{"formula": "In2SnF6", "sg": "C2/m", "xc": "PET-OMat-S (machine-learned potential)", "bulk modulus [GPa]": 14}
{"formula": "Cr8Ta", "sg": "I4/mmm", "xc": "MACE-MPA-0 (machine-learned potential)", "volume [Å³ per atom]": 12.6}
{"formula": "tetragonal Ag₂UO₄", "sg": "I4/mmm", "xc": "DD-RSH-CAM", "calculated band gap [eV]": 3.59}
{"formula": "B2 WMo", "case": "+2% (001) biaxial strain, out-of-plane dimension fixed", "xc": "r²SCAN", "density of states within about 0.2 eV of the Fermi level [states/eV per atom]": 0.488, "mean Fermi velocity [10⁵ m/s]": 6.210, "energy relative to the unstrained cell [meV/atom]": 25.67, "mean in-plane stress, positive in tension [GPa]": 12.79}
{"formula": "tetragonal CuCd₂GaTe₄", "sg": "I-42m", "xc": "PET-MAD-S 1.6 (machine-learned potential)", "volume [Å³ per atom]": 31.1}
{"formula": "orthorhombic V₃InN", "sg": "Cmcm", "xc": "DFT-LDA", "density of states within about 0.2 eV of the Fermi level [states/eV per atom]": 0.846}
{"formula": "PdAu2Zn5", "sg": "I4/mmm", "xc": "r²SCAN", "volume [Å³ per atom]": 14.8}
{"formula": "W5Te8", "sg": "C2/m", "case": "-0.75% uniaxial strain along [001]", "xc": "optB88-vdW", "density of states within about 0.4 eV of the Fermi level [states/eV per atom]": 0.574}
{"formula": "orthorhombic BiNbSe₄", "sg": "Pnna", "xc": "GGA-PBEsol", "volume [Å³ per atom]": 25.5}
{"formula": "trigonal MgZnS₂", "sg": "P3m1", "xc": "HSEsol", "calculated smallest direct gap [eV]": 3.592, "hole mass (harmonic mean over directions) [m_e]": 0.518}
{"formula": "orthorhombic Ti₆W₅Rh", "sg": "Immm", "xc": "GGA-PBEsol", "density of states within about 0.4 eV of the Fermi level [states/eV per atom]": 1.184}
{"formula": "orthorhombic Ti₃TaMn₄", "sg": "Fmmm", "xc": "PET-OMat-S (machine-learned potential)", "volume [Å³ per atom]": 13.6}
{"formula": "cubic nitrogen dioxide", "xc": "r2SCAN+D3(BJ)", "volume [Å³ per atom]": 12.2, "measured": "volume 12.94 Å³/atom (100 K, diffraction)"}
{"formula": "tetragonal CoIr₄Zn", "sg": "P4/mmm", "xc": "PET-OMat-S (machine-learned potential)", "volume [Å³ per atom]": 13.9}
{"formula": "triclinic Y₂Ag₂MgGa₂", "sg": "P-1", "case": "P-1 ordered phase", "xc": "HSE", "remark": "doubtful: it includes the strain energy of another functional's geometry", "formation energy [eV per atom]": -0.40}
{"formula": "monoclinic TiV₃Co₄Ge₄", "sg": "Pm", "xc": "HSE", "calculated band gap [eV]": 0.00}
{"formula": "tetragonal Ni₃Pt₄Cu", "sg": "P4/mmm", "case": "10 GPa", "xc": "CHGNet 0.3.0 (machine-learned potential)", "volume [Å³ per atom]": 12.9}
{"formula": "orthorhombic LiAgAl₂Sn₂Se₈", "sg": "Imm2", "case": "+1% [001] uniaxial strain", "xc": "GGA-PBEsol", "onset of strong absorption (10 per μm) [eV]": 2.122, "reflectance at 589 nm [%]": 29.49, "refractive index at 589 nm": 3.305, "extinction coefficient at 589 nm": 0.463, "refractive index at 193 nm": 1.606, "extinction coefficient at 193 nm": 2.122}
{"formula": "CoTeBr", "sg": "P21/m", "xc": "SCAN", "remark": "doubtful: it includes the strain energy of another functional's geometry", "formation energy [eV per atom]": -0.43}
{"formula": "trigonal CsMnOsO₆", "sg": "P312", "xc": "HSE", "calculated band gap [eV]": 1.41}
{"formula": "Sc4BSb2", "sg": "I4/mmm", "xc": "r²SCAN", "volume [Å³ per atom]": 22.0}
{"formula": "MgCo2BiO6", "sg": "R3", "case": "-3% biaxial strain in the (0001) plane", "xc": "PET-OMAD-S (machine-learned potential)", "volume [Å³ per atom]": 9.7}
{"formula": "orthorhombic MnFe₄Pt₃Pd₄", "sg": "Pmmm", "case": "using the MnFe₄Pt₃Ni₄ cell parameters", "xc": "r²SCAN", "calculated band gap [eV]": 0.00}
{"formula": "TiIr7", "sg": "Fm-3m", "xc": "M11-L", "density of states within about 0.2 eV of the Fermi level [states/eV per atom]": 0.613}
{"formula": "monoclinic AgHSe", "sg": "Cc", "xc": "GGA-PBEsol", "formation energy [eV per atom]": -0.01}
{"formula": "cubic Hg₄STe₃", "sg": "P-43m", "xc": "DFT-LDA", "volume [Å³ per atom]": 31.0}
{"formula": "orthorhombic CdHg₂SSe₂", "sg": "Imm2", "xc": "MACE-MPA-0 (machine-learned potential)", "volume [Å³ per atom]": 29.4}
{"formula": "rhombohedral CuNi₂IO₆", "sg": "R3", "xc": "r²SCAN", "remark": "doubtful", "bulk modulus [GPa]": 162}
{"formula": "cubic AuSnBi", "sg": "F-43m", "xc": "r²SCAN", "remark": "doubtful: it includes the strain energy of another functional's geometry", "energy relative to the I4mm structure [meV/atom]": -88.22}
{"formula": "Ga4PAsSb2", "sg": "Amm2", "xc": "TM", "remark": "doubtful: the cell isn't fully relaxed", "calculated smallest direct gap [eV]": 0.176}
{"formula": "tetragonal Fe₃Pd₅", "sg": "P4/mmm", "xc": "PET-OMat-S (machine-learned potential)", "volume [Å³ per atom]": 14.2}
{"formula": "Ta12AlSi5C6", "sg": "P-62m", "xc": "r²SCAN", "volume [Å³ per atom]": 13.8}